Computed values

* LiAg₂NbSe₂S₂ (P2): DFT-LDA (remark: doubtful) average electron effective mass 1.03 m0
* NbZr₃CN₃ (Pmm2): HSE03 calculated bandgap energy 0.0 eV
* TiNbMo2 (Pm): GGA-PBEsol lowest optical-branch frequency at the BZ center (negative for an imaginary mode) 164.7 cm-1, dimensionless electron–phonon coupling λ_el-ph 0.591, electronic mean free path at T = 300 K 4.725 nm
* Ti₂NbMoAl₄ (Pmmm): SevenNet-0 (machine-learned potential) (remark: doubtful: it relaxed to a cell whose proportions differ from the given one's by over 8%) lowest optical-branch frequency at the BZ center (negative for an imaginary mode) 35.51 cm-1
* BeTe (F4̄3m), uniaxially strained by -2.25% along [110]: GFN1-xTB (tight binding) (remark: without LO-TO splitting) top zone-centre optical mode 642 cm-1 [measured: BeTe (F-43m): highest zone-centre phonon = 461 cm⁻¹ (film, Raman scattering)]
* Cr₂S₃Se (P3m1), at 2 GPa: PET-MAD-S 1.6+D3(BJ) (machine-learned potential) lowest optical-branch frequency at the BZ center (negative for an imaginary mode) 27.41 cm-1
* SrPd₂SiAs (I4mm): r²SCAN lattice parameter a 4.323 angstrom, length of lattice vector c 10.17 angstrom, ρ_calc 7.051 g/cm3, mean nearest-neighbor separation 2.611 angstrom
* TiAlSe (P4/nmm), in the ZrAlSe lattice: HSE density of states within about 0.2 eV of the Fermi energy 0.553 states/eV per atom
* TiCoAuGa (I4̄m2), at 4 GPa: LAK magnetic moment 0.3 μB/atom
* AgCuAl2Te4 (I-4): optB88-vdW calculated bandgap energy 1.0 eV
* SnSiGe2 (R3m), +1.5% biaxial strain in the (0001) plane: AM05 calculated bandgap energy 0.0 eV
* CsCl-type RuSi (Pm-3m): r²SCAN-L mean atomic volume 13 Å³/atom
* AuInSn (P6₃mc): r²SCAN density of states within about 0.2 eV of the Fermi energy 0.438 states/eV per atom, orientationally averaged unscreened plasma frequency 7.079 eV, free-carrier plasma energy in the ab plane 7.387 eV, ħω_p,c 6.419 eV, mean ρ_0 × λ over crystal directions 10.46 10⁻¹⁶ Ω m², in-plane ρ_0 × λ (⊥ c) 9.900 10⁻¹⁶ Ω m²
* In2AlGaPAs3 (Cm): SevenNet-0+D3(BJ) (machine-learned potential) mean atomic volume 25 Å³/atom
* CaCd₂ZnTe₄ (I4̄): MS-B86bl mean atomic volume 36 Å³/atom
* RbKN2F (C2/m): r²SCAN E_form -1.2 eV/atom
* Ag4Zn2Si2Se7S (P1): GGA-PBEsol bulk modulus B_0 60 GPa
* Au₂Al₂SSe₃ (C2): r²SCAN mean atomic volume 24 Å³/atom
* KInTe₂ (I4/mcm): M05-2X calculated direct band gap 4.526 eV
* Ta₅Rh (P4/mmm), (001) biaxial strain, ε = +1%: GGA-PBEsol mean atomic volume 17 Å³/atom
* Ag₂PdPt₅ (Amm2): r²SCAN polycrystalline longitudinal elastic wave velocity v_l 4.024 km s⁻¹, speed of sound (shear waves, polycrystal) 1.799 km s⁻¹, Debye temperature (elastic) 241.3 K
* tetragonal double perovskite Sr2CdWO6 (I4/m), at 6 GPa: DD-PBE0 calculated direct band gap 5.193 eV
* SrScGa₂ (Amm2): WC mean atomic volume 24 Å³/atom
* SrSnO₃ (Cmcm): HSE mean atomic volume 13 Å³/atom [measured: SrSnO3 (Pnma): volume = 13.07 Å³/atom (diffraction)]